DFT results

Within HSE06 hybrid DFT, ZnCdMgTe3(010) [Imm2] (6.7 Å film) is found to have an ionization potential (IP) of 5.83 eV.
Within DFT-LDA, SrRbCl2Br(101) [P4/mbm] (9.4 Å film) is found to have a calculated band gap of 3.82 eV.
A film with its surfaces parallel to the (110) planes of AgZrHfMg (about 9 Å thick) was studied in SG4, where its electronic DOS in a window of about ±0.2 eV centered on the Fermi energy equals 0.909 states/eV per atom.
A neutral Se vacancy (site 7 of 8) in NbW2MoSe8 [Cm] (24-atom cell, from the pure elements) was studied in MACE-MPA-0 (machine-learned potential) (remark: doubtful: it includes the strain energy of another functional's geometry), where its E_f equals 2.66 eV.
O substituting for N (next to 2 Mg, 3 Nb and 1 Sc) in MgScNb2N4 [P2/m] (1 in 16) was studied in r2SCAN+D3(BJ) (remark: doubtful: the cells may differ in a second way, such as a distortion that only some of them made, so their differences needn't come from the stated change), where its ΔE_sub equals -2.68 eV.
A Bi-for-Te substitution (Bi_Te) in HgCdMg2Te4 [I-4] (1 in 16) was studied in DFT (PBEsol), where its unit cell dimension a equals 6.456 Å, its lattice constant c equals 13.07 Å, its doped-site bond distance d_avg, averaged over the 4 nearest neighbours equals 2.859 Å and its per-atom volume change ΔV/V0 equals 0.485 %.
Within r2SCAN+SOC, a neutral S-on-Pd antisite (S_Pd) in Bi2Pd3S2 [I213] (28-atom cell, from the pure elements) (remark: doubtful: it includes the strain energy of another functional's geometry) is found to have an E_f of 1.88 eV.
A sheet of Ta2WMo2S10 [Cm] (2 layers) was studied in HSE06+D3(BJ), where its electronic DOS in a window of about ±0.2 eV centered on the Fermi energy equals 0.237 states/eV per atom.
Within DFT (PBEsol), a neutral Pt-on-Ag antisite (Pt_Ag) in Cu6AgPt [P4/mmm] (32-atom cell, from the pure elements) is found to have an E_f of -0.89 eV.
Within WC, tetragonal strontium titanate [I4/mcm] is found to have a calculated widest gap in the density of states around EF of 1.859 eV and a calculated highest occupied to lowest unoccupied eigenvalue gap of 1.859 eV. Experimentally, it has a band gap of 3.26 eV (perovskite, single crystal, 3 K, optical absorption).
Within r2SCAN meta-GGA, AlPt5(110) [C2/m] (10.9 Å film) is found to have a surface energy γ of 1.93 J/m².
Al4Pt2TaTi [Pmm2] was studied in PBEsol+DMFT, where its maximum dynamically screened moment of a d shell in the paramagnetic state equals 0.249 μB, its highest instantaneous on-site magnetic moment of the d electrons equals 1.612 μB and its quasiparticle mass renormalization equals 1.100.